Calculated properties

According to PBE, PdPt3SiGe3 in #6 (under biaxial strain of -1.5% in the (001) plane) has a D(E) averaged from about 0.2 eV below to about 0.2 eV above E_F of 0.306 states/eV per atom.
At the LDA level, SnSi5 in #156 (+3.6% shear, axes [0001] and [11-20]) shows a lowest q = 0 optical phonon frequency ν_opt (minus sign if imaginary) of 64.21 cm^-1.
According to LAK, Bi2RuAlO6 in #123 has a D(E) averaged from about 0.2 eV below to about 0.2 eV above E_F of 0.277 states/eV per atom.
As measured, TaN (ε, hexagonal, P-62m) has a density of 13800 kg/m³, or 13.8 g/cm³. According to PBEsol, TaN in #186 has a density of 12.64 g/cm³, an average nearest-neighbor distance of 1.968 Å, a lattice parameter a of 3.124 Å, a unit-cell edge length c of 6.061 Å and an average distance from the Ta site to its 4 nearest neighbors of 2.062 Å.
According to SevenNet-l3i5 (machine-learned potential), GaAlO3 in Cm (+1% biaxial strain in the (001) plane) has a volume of 10.4 A^3/atom.
As measured, Cu (Fm-3m) has a volume of 11.81 Å³/atom (diffraction). According to PET-OMAD-S (machine-learned potential), hcp Cu has a volume of 11.3 A^3/atom.
According to r2SCAN, zinc-blende AlP in F-43m has a m_e* of 0.32 m0.
At the r2SCAN level, Rb2MoCl6 in #225 shows a DOS(E_F) of 0.829 states/eV per atom, a spin polarization near the Fermi level of 100 % and a maximum site-projected spin moment of 1.410 μB.